DFT results

| Formula | Symmetry | Case | Functional | Result | measured |
|---|---|---|---|---|---|
| Li₂PdP₂O₇ | Imma | substitutional F on the O site (site 2 of 3), 1 in 14 | PBE | unit-cell parameter a 6.447 Å; lattice constant b 13.22 Å; c-axis lattice parameter 7.641 Å; average distance from the impurity site to the 2 nearest atoms 1.854 Å; per-atom volume change ΔV/V0 3.868 % | - |
| aluminium selenide | R3 | substitutional Sb on the Se site (site 2 of 4), 1 in 24 | r2SCAN | unit-cell parameter a 6.732 Å; c-axis lattice parameter 19.53 Å; average distance from the impurity site to the 4 nearest atoms 2.642 Å; per-atom volume change ΔV/V0 2.183 % | - |
| InGa₃As₄ | Cm | substitutional P on the As site (site 1 of 8), 1 in 24 | PBEsol | unit-cell parameter a 7.047 Å; lattice constant b 4.069 Å; c-axis lattice parameter 26.80 Å; average distance from the impurity site to the 4 nearest atoms 2.404 Å; per-atom volume change ΔV/V0 -0.471 % | - |
| SiSSe | - | substitutional Bi on the Se site in a sheet, 1 in 12 | LDA | unit-cell parameter a 3.336 Å; vertical distance between the top and bottom atoms 3.285 Å; average distance from the impurity site to the 3 nearest atoms 2.846 Å; relative change in area per atom -0.616 % | - |
| BaZrAl4Ge4 | P2/m | - | PBE | unit-cell parameter a 7.021 Å; lattice constant b 4.267 Å; c-axis lattice parameter 7.395 Å; angle between the a and c axes of the conventional cell 90.63 deg | - |
| TiTaAl₄ | Amm2 | substitutional Ga on the Al site (site 2 of 4), 1 in 24 | PBEsol | unit-cell parameter a 3.964 Å; lattice constant b 3.896 Å; c-axis lattice parameter 12.16 Å; average distance from the impurity site to the 12 nearest atoms 2.796 Å; per-atom volume change ΔV/V0 -0.113 % | - |
| polar orthorhombic hafnium dioxide | Pca2₁ | - | PBE | unit-cell parameter a 5.268 Å; lattice constant b 5.048 Å; c-axis lattice parameter 5.079 Å; density ρ 10.35 g/cm³; ⟨dNN⟩ 2.068 Å; average bond length from Hf to its 7 closest atoms 2.156 Å | HfO2 (tetragonal, P42/nmc): density = 10 g/cm³ (high-temperature form) |
| RuCoGaAl | P4mm | - | PBE | unit-cell parameter a 2.958 Å; c-axis lattice parameter 5.856 Å; density ρ 8.320 g/cm³; ⟨dNN⟩ 2.535 Å; minimum distance between any two atoms 2.516 Å | - |
| ZrTiSi₂ | Pmn2₁ | - | PBE | unit-cell parameter a 3.727 Å; lattice constant b 6.773 Å; c-axis lattice parameter 5.183 Å | - |
| Zr₈CN₇ | C2/m | substitutional B on the N site (site 3 of 4), 7.14% B | PBE | unit-cell parameter a 21.47 Å; lattice constant b 3.270 Å; c-axis lattice parameter 5.671 Å; average distance from the impurity site to the 6 nearest atoms 2.320 Å; per-atom volume change ΔV/V0 1.202 % | - |
| boron monophosphide | Imm2 | substitutional Sn on the P site, under -1.2% of biaxial strain in the (110) plane, 1 in 16 | PBEsol | unit-cell parameter a 3.159 Å; lattice constant b 3.249 Å; c-axis lattice parameter 4.467 Å; average distance from the impurity site to the 4 nearest atoms 2.166 Å; per-atom volume change ΔV/V0 1.282 % | - |
| TaNb₂Co₈Ni | Pmm2 | substitutional Mn on the Co site (site 4 of 8), 12.5% Mn | PBE | unit-cell parameter a 3.639 Å; lattice constant b 3.667 Å; c-axis lattice parameter 10.95 Å; average distance from the impurity site to the 12 nearest atoms 2.591 Å; per-atom volume change ΔV/V0 0.543 % | - |
| In₂TeSe | P1 | - | PBE+D3(BJ) | unit-cell parameter a 4.296 Å; lattice constant b 6.421 Å; c-axis lattice parameter 17.58 Å | - |
| Cu₂InGaSe₄ | I4̄ | substitutional Mg on the Cu site (site 1 of 2), 1 in 8 | PBEsol | unit-cell parameter a 5.721 Å; c-axis lattice parameter 11.45 Å; average distance from the impurity site to the 4 nearest atoms 2.573 Å; per-atom volume change ΔV/V0 2.611 % | - |
| Ba2CuO3 | Immm | - | PBEsol | unit-cell parameter a 3.762 Å; lattice constant b 4.089 Å; c-axis lattice parameter 12.92 Å | - |
| δ′-NbN | P63/mmc | P substituting for N, 5.56% P | PBE | unit-cell parameter a 3.012 Å; c-axis lattice parameter 5.606 Å; average distance from the impurity site to the 6 nearest atoms 2.354 Å; per-atom volume change ΔV/V0 2.801 % | - |
| sodium octafluoroprotactinate | I4/mmm | substitutional O on the F site, 6.25% O | PBEsol | unit-cell parameter a 5.451 Å; c-axis lattice parameter 10.99 Å; average distance from the impurity site to the 7 nearest atoms 2.436 Å; per-atom volume change ΔV/V0 1.013 % | - |
| NiAs-type chromium monoantimonide | - | - | PBE | unit-cell parameter a 4.022 Å; c-axis lattice parameter 5.879 Å; density ρ 7.008 g/cm³; ⟨dNN⟩ 2.748 Å; minimum distance between any two atoms 2.748 Å | a = 4.12, c = 5.44 Å (hexagonal NiAs-type, single crystal, X-ray diffraction), density = 7.11 g/cm³ |
| Y₂Sc₂AlN₅ | R3m | - | PBEsol | unit-cell parameter a 3.231 Å; c-axis lattice parameter 39.28 Å | - |
| Si₃Ge₃N₈ | Pm | substitutional Al on the Ge site (site 3 of 3), 8.33% Al | PBEsol | unit-cell parameter a 7.820 Å; lattice constant b 2.991 Å; c-axis lattice parameter 7.856 Å; average distance from the impurity site to the 4 nearest atoms 1.838 Å; per-atom volume change ΔV/V0 0.144 % | - |
| titania | P3₁21 | substitutional Hf on the Ti site, 1 in 9 | PBEsol | unit-cell parameter a 5.766 Å; c-axis lattice parameter 6.320 Å; average distance from the impurity site to the 4 nearest atoms 1.934 Å; per-atom volume change ΔV/V0 2.165 % | - |
| SnSi₃ | Cm | - | PBE | unit-cell parameter a 7.050 Å; lattice constant b 4.071 Å; c-axis lattice parameter 7.084 Å; density ρ 3.514 g/cm³; ⟨dNN⟩ 2.430 Å; average bond length from Si to its 4 closest atoms 2.477 Å | - |
| rhombohedral germanium monoselenide | R3m | - | rev-vdW-DF2 | unit-cell parameter a 3.962 Å; c-axis lattice parameter 10.19 Å | c = 10.01 Å (powder XRD) |
| BaPtP | P2₁3 | substitutional S on the P site, 1 in 8 | PBE | unit-cell parameter a 6.605 Å; average distance from the impurity site to the 3 nearest atoms 2.534 Å; per-atom volume change ΔV/V0 0.412 % | - |